| Formula | Space group | System | Functional | Remark | Result | experiment |
|---|---|---|---|---|---|---|
| rock-salt SnTe | - | +2.25% (0001) biaxial strain, out-of-plane dimension fixed | PET-OMat-S (machine-learned potential) | - | elastic strain energy 5.867 meV/atom; average in-plane stress (tensile positive) 1.403 GPa | - |
| ordered HfSe₁.₅Te₀.₅ | - | atomically thin sheet | PBE+SOC | - | work function 4.89 eV | - |
| ScGe₂SbTe₅ | P3m1, #156 | -1% isotropic strain within the (0001) plane | LDA | - | volume 27.5 Å3/atom | - |
| ordered Sn₀.₂₅Ge₀.₁₂₅Si₀.₆₂₅ | Pmm2, #25 | - | PBE | - | volume 24.4 Å3/atom | - |
| rutile CoF₂ | - | - | PBE | not the ground state; without LO-TO splitting | highest phonon wavenumber at q = 0 (without LO–TO splitting) 450 cm^-1 | - |
| SrPbTi2O6 | P4/mmm | -1% uniaxial strain along [001] | WC | doubtful | average electron effective mass 0.61 m_0 | - |
| ordered ReS₁.₅Se₀.₅ | Pm, #6 | - | PBE+D3(BJ) | - | density of states within about 0.4 eV of the Fermi energy 0.298 states/eV per atom | - |
| orthorhombic BaI₂ | Pnma, #62 | - | PBE+D3(BJ) | - | lowest optical-branch frequency at the BZ center (negative for an imaginary mode) 25.89 cm^-1; direction-averaged optical dielectric constant 4.457; long-wavelength index of refraction (isotropic average) 2.111 | - |
| B2 ZrCu | - | -3% isotropic strain within the (111) plane | revPBE | - | density of states within about 0.2 eV of the Fermi energy 1.240 states/eV per atom; mean magnitude of the group velocity on the Fermi surface 3.099 10⁵ m/s; near-E_F spin polarization -10.34 %; max. atomic spin moment m_s 0.283 μB | - |
| SnTiBa₄O₈ | C2/m, #12 | - | LDA | - | volume 15.4 Å3/atom | - |
| In₂S₃ | P6₁, #169 | - | PBEsol | - | ρ 4.215 g/cm^3; average nearest-neighbor distance 2.461 Å; a-axis length 6.909 Å; unit-cell edge length c 18.63 Å; mean S-site bond distance (CN = 3) 2.534 Å | In2S3 (β, I41/amd): density 4.61 g/cm³ |
| CdMgO2 | R-3m | - | r2SCAN | doubtful | directionally averaged hole effective mass (harmonic mean) 1.278 m_0 | - |
| ordered W₀.₅Mo₀.₅Te₂ | P3̄m1, #164 | +1% isotropic strain within the (0001) plane | rev-vdW-DF2 | - | computed minimum direct energy gap 0.836 eV | - |
| S | P3121 | - | PBE+D3(BJ) | - | volume 23.8 Å3/atom | S (Fddd): volume 25.78 Å³/atom (diffraction) |
| HfCl₄ | P2/c, #13 | uniaxial [100] strain of +1% | PBE+D3(BJ) | - | volume 27.4 Å3/atom | unstrained HfCl4 (P2/c): volume 27.35 Å³/atom (diffraction) |
| Hf₂SrCaO₆ | Amm2, #38 | - | PBE | - | average electron effective mass 0.83 m_0 | - |
| antifluorite PbMg₂ | - | - | r²SCAN+D3(BJ) | - | bulk modulus B 45 GPa | bulk modulus 38.6 GPa (Voigt average from measured stiffnesses) |
| Ni₂₀B₆Sn₃ | Fm3̄m, #225 | uniaxial [111] strain of +3% | PBEsol | doubtful | elastic strain energy 6.181 meV/atom; uniaxial stress σ (positive in tension) 6.389 GPa | - |
| PtSe₂ | - | atomically thin sheet | GFN1-xTB (tight binding) | - | directionally averaged hole effective mass (harmonic mean) 2.032 m_0 | - |
| InAlLa₂GeSi | Imm2, #44 | +1.5% [100] uniaxial strain, lateral dimensions fixed | LDA | - | computed band-gap energy 0.00 eV | - |
| GaScCu₂O₄ | P3̄m1, #164 | - | r2SCAN | - | lowest optical-branch frequency at the BZ center (negative for an imaginary mode) 50.67 cm^-1 | - |
| Ni₆FeMn | Cmmm, #65 | +3% isotropic strain within the (001) plane | MACE-MPA-0 (machine-learned potential) | - | elastic strain energy 15.35 meV/atom; average in-plane stress (tensile positive) 6.629 GPa | - |
| NiAg2 | Immm | - | PBE | - | volume 15.6 Å3/atom | - |
| In₂SbBi | P4mm, #99 | -2.4% isotropic strain within the (110) plane | PBE+D3(BJ) | - | strain along the (110) plane normal 2.657 % | - |
| GaBN2 | P-4m2 | - | PET-OMAD-S (machine-learned potential) | - | polycrystalline shear modulus in the Voigt-Reuss-Hill approximation 168.9 GPa; Young's modulus (Voigt–Reuss–Hill average) 415.6 GPa; C11 507.5 GPa; C12 69.04 GPa; C13 169.3 GPa; C33 492.3 GPa | - |
| ZrTa₆C₇ | Immm, #71 | - | r2SCAN | - | density of states within about 0.4 eV of the Fermi energy 0.291 states/eV per atom | - |
| HgZnAg₂As₂S₆ | P1, #1 | - | PBEsol | doubtful | directionally averaged hole effective mass (harmonic mean) 0.663 m_0 | - |
| wurtzite GaAs | P63mc | -1.2% biaxial strain in the (0001) plane | GFN1-xTB (tight binding) | - | volume 23.6 Å3/atom | unstrained GaAs (F-43m): volume 22.59 Å³/atom (diffraction) |
| ZnPbS₂ | P6̄m2, #187 | - | rev-vdW-DF2 | - | computed band-gap energy 0.38 eV | - |
| B2 FeCo | - | -3% [110] uniaxial strain, lateral dimensions fixed | WC | - | density of states within about 0.2 eV of the Fermi energy 0.742 states/eV per atom; mean magnitude of the group velocity on the Fermi surface 3.408 10⁵ m/s; near-E_F spin polarization -62.38 %; max. atomic spin moment m_s 2.744 μB | unstrained Fe0.5Co0.5 (B2, Pm-3m): ordered moment 3 μB (for Fe, ordered alloy, approximate value, polarised neutron diffraction) |
| ordered ZrS₁.₇₅Se₀.₂₅ | R3m, #160 | - | PBE | - | ρ 3.799 g/cm^3; average nearest-neighbor distance 2.585 Å; a-axis length 7.473 Å; unit-cell edge length c 18.12 Å; mean Zr-site bond distance (CN = 6) 2.593 Å | - |
| Ga₂Tl₂Se₃Te | P3m1, #156 | uniaxial [112̄0] strain of -1.2% | PBEsol+D3(BJ) | - | computed band-gap energy 0.00 eV | - |